Q: What does r²SCAN give for ordered Cs0.5Na0.5MgSb in P-3m1 (remark: without LO-TO splitting)?
A: The highest zone-center phonon frequency is 255 cm-1.

Task: estimate the HSE06 result for ScTiInAl in I4/mmm (lattice fixed to that of ZrScInAl) (remark: without LO-TO splitting).
Answer: highest zone-center phonon frequency 283 cm-1

Task: estimate the PBEsol result for BaCu2SiS4 in I-42m (lattice fixed to that of SrCu2SiS4) (remark: without LO-TO splitting).
Answer: highest zone-center phonon frequency 535 cm-1

Q: What does PET-OMat-S+D3(BJ) (machine-learned potential) give for AsSeI in P3m1 (remark: without LO-TO splitting)?
A: The highest zone-center phonon frequency is 242 cm-1.

Task: estimate the MACE-MPA-0 (machine-learned potential) result for Sr2Fe2OSe2F2 in I4/mmm (at 4 GPa) (remark: without LO-TO splitting).
Answer: highest zone-center phonon frequency 440 cm-1

Task: estimate the HSE06 result for KCoTe2 in R3m (lattice fixed to that of KCoSe2) (remark: without LO-TO splitting).
Answer: highest zone-center phonon frequency 312 cm-1

Q: What does r²SCAN give for BaSeI in Immm (remark: without LO-TO splitting)?
A: The highest zone-center phonon frequency is 279 cm-1.

Q: What does HSE06 give for rock salt ScSe (+2% equibiaxial strain in (001), other strain components zero) (remark: without LO-TO splitting)?
A: The highest zone-center phonon frequency is 249 cm-1.

Q: What does r²SCAN give for V2Pt3 in I4/mmm (remark: without LO-TO splitting)?
A: The highest zone-center phonon frequency is 312 cm-1.

Task: estimate the r²SCAN result for GaInNAs in Pmn21 (-3% biaxial strain parallel to (001)) (remark: without LO-TO splitting).
Answer: highest zone-center phonon frequency 587 cm-1

Task: estimate the B3LYP+SOC result for BePbZn2S4 in I-42m (on the lattice of BeHgZn2S4) (remark: without LO-TO splitting).
Answer: highest zone-center phonon frequency 530 cm-1

Q: What does r²SCAN give for KTaN2 in I-42d (remark: without LO-TO splitting)?
A: The highest zone-center phonon frequency is 1045 cm-1.

Task: estimate the CHGNet 0.3.0 (machine-learned potential) result for VGaF6 in R-3 (remark: without LO-TO splitting).
Answer: highest zone-center phonon frequency 545 cm-1

Task: estimate the PBEsol result for K2BeGeCl6 in R3 (remark: without LO-TO splitting).
Answer: highest zone-center phonon frequency 719 cm-1

Experiment gives unstrained SiC (3-layer polytype, F-43m) a highest zone-centre phonon of 795 cm⁻¹ (Raman).
Q: What does r²SCAN give for 33R-SiC (-0.5% biaxial strain parallel to (11-20)) (remark: without LO-TO splitting)?
A: The highest zone-center phonon frequency is 978 cm-1.

Task: estimate the r²SCAN result for YTiSe in P4/nmm (remark: without LO-TO splitting).
Answer: highest zone-center phonon frequency 269 cm-1

In the lab, ZrS3 (P21/m) shows a highest zone-centre phonon of 527 cm⁻¹ (298 K, Ag mode, Raman).
Task: estimate the rVV10 result for ZrS3 in P21/m (remark: without LO-TO splitting).
Answer: highest zone-center phonon frequency 499 cm-1

Task: estimate the GFN1-xTB (tight binding) result for ε-Ti2N in P42/mnm (-3% equibiaxial strain in (110), other strain components zero) (remark: without LO-TO splitting).
Answer: highest zone-center phonon frequency 440 cm-1

In experiments on unstrained AgInTe2 (I-42d), the highest zone-centre phonon is 168 cm⁻¹ (far-infrared reflectivity).
Q: What does HSE06 give for AgInTe2 in I-42d (+1.5% uniaxial strain along [110]) (remark: without LO-TO splitting)?
A: The highest zone-center phonon frequency is 165 cm-1.

Q: What does GAM give for SrCa2Te3 in P-3m1 (remark: without LO-TO splitting)?
A: The highest zone-center phonon frequency is 199 cm-1.

Task: estimate the r²SCAN result for Ti2Co in I4/mmm (under 8 GPa pressure) (remark: without LO-TO splitting).
Answer: highest zone-center phonon frequency 365 cm-1

Task: estimate the r²SCAN result for Cd4Zn3S6Se in R3m (-0.5% biaxial strain parallel to (0001)) (remark: without LO-TO splitting).
Answer: highest zone-center phonon frequency 336 cm-1

Q: What does PBEsol give for ordered FrNaTe0.75Se0.25 in I4mm (under uniaxial strain of +3% in the [110] direction, other dimensions fixed) (remark: without LO-TO splitting)?
A: The highest zone-center phonon frequency is 179 cm-1.

Q: What does r²SCAN give for Hg6MgS2Se5 in R3m (remark: without LO-TO splitting)?
A: The highest zone-center phonon frequency is 295 cm-1.

Q: What does r²SCAN give for HfTe in P-6m2 (remark: without LO-TO splitting)?
A: The highest zone-center phonon frequency is 179 cm-1.

Task: estimate the PET-OMAD-S (machine-learned potential) result for Zr4W4Al3Ga in Amm2 (remark: without LO-TO splitting).
Answer: highest zone-center phonon frequency 364 cm-1

Task: estimate the r²SCAN result for PbMoF6 in R-3 (remark: doubtful: it relaxed to a cell whose proportions differ from the given one's by over 8%; without LO-TO splitting).
Answer: highest zone-center phonon frequency 601 cm-1

Q: What does MACE-MPA-0 (machine-learned potential) give for Cr3Al in Pm-3n (lattice fixed to that of Cr3Si) (remark: without LO-TO splitting)?
A: The highest zone-center phonon frequency is 446 cm-1.

Q: What does HSE06 give for InAuSn in F-43m (remark: without LO-TO splitting)?
A: The highest zone-center phonon frequency is 113 cm-1.

Q: What does HISS give for ScMnRhPt in F-43m (remark: without LO-TO splitting)?
A: The highest zone-center phonon frequency is 259 cm-1.

Task: estimate the PBEsol result for ordered ZnS0.2Se0.8 in R3m (remark: without LO-TO splitting).
Answer: highest zone-center phonon frequency 315 cm-1

Task: estimate the r²SCAN result for BaMn2Bi2 in I4/mmm (under 1.5 GPa pressure) (remark: without LO-TO splitting).
Answer: highest zone-center phonon frequency 191 cm-1